Computed values

* PdHfTe4 (P2/m, No. 10): rev-vdW-DF2 E_f -0.57 eV atom⁻¹
* GaInNAs (R3m, No. 160): LDA E_f -0.21 eV atom⁻¹
* Cd7S5Se2 (I-4m2): PET-MAD-S 1.6+D3(BJ) (machine-learned potential) E_f -0.82 eV atom⁻¹
* RbBr2I (P4/mmm, No. 123): PET-MAD-S 1.6 (machine-learned potential) E_f -0.99 eV atom⁻¹
* Ta3NbSi4 (Pmmm, No. 47): PET-OMat-S (machine-learned potential) E_f -0.24 eV atom⁻¹
* CaSrF4 (P4/nmm, No. 129): PET-MAD-S 1.6 (machine-learned potential) E_f -4.26 eV atom⁻¹
* W2TiRuO8 (Pm): PBE E_f -1.95 eV atom⁻¹
* Bi2NClI2 (P-4m2): PBEsol E_f 0.27 eV atom⁻¹
* alpha-PbO2-type germania: PBE E_f -1.58 eV atom⁻¹ [experimental value: GeO2 (phase not stated): formation enthalpy = -538 kJ/mol, or -1.86 eV/atom (298 K)]
* LaV2GeSi (Imma): PBE E_f -0.36 eV atom⁻¹
* Si3Sb4 (P63/m): SevenNet-0 (machine-learned potential) E_f 0.35 eV atom⁻¹
* cubic Laves phase Mn2Zr, ferromagnetic: PBE E_f -0.21 eV atom⁻¹ [experimental value: Mn2Zr (P63/mmc): formation enthalpy = -66.6 kJ/mol, or -0.2301 eV/atom (high-temperature drop calorimetry)]
* PNbS5 (Pm, No. 6): WC (remark: doubtful: it includes the strain energy of another functional's geometry) E_f -0.37 eV atom⁻¹
* Ni2HfSi2 (I4/mmm, No. 139): PET-OMat-S (machine-learned potential) E_f -0.76 eV atom⁻¹
* LuLaS3 (P21/m, No. 11): MACE-MPA-0+D3(BJ) (machine-learned potential) E_f -2.19 eV atom⁻¹
* Al6GaNAs6 (Imm2, No. 44): PET-OMAD-S+D3(BJ) (machine-learned potential) E_f -0.38 eV atom⁻¹
* MgNb2O6 (P42/mnm): RPBE (remark: doubtful: it includes the strain energy of another functional's geometry) E_f -2.57 eV atom⁻¹ [experimental value: MgNb2O6 (Pbcn): formation enthalpy = -2576 kJ/mol (powder, DSC heat of reaction of MgO with Nb2O5)]
* Sn3Ge3P5N3 (P-6, No. 174): r2SCAN E_f 0.39 eV atom⁻¹
* V2CdMgO7 (Ima2, No. 46): PBE+U E_f -2.28 eV atom⁻¹
* AlInPAs (P3m1, No. 156): PBE E_f -0.35 eV atom⁻¹
* Au2In2O3Te3 (C2, No. 5): r2SCAN (remark: doubtful: it includes the strain energy of another functional's geometry) E_f -0.56 eV atom⁻¹
* Ga7P6As (R3m): LDA E_f -0.41 eV atom⁻¹
* NbHfO4 (C2/m, No. 12): r2SCAN E_f -3.28 eV atom⁻¹
* GeCSe4 (Cc, No. 9): PW91 E_f 0.29 eV atom⁻¹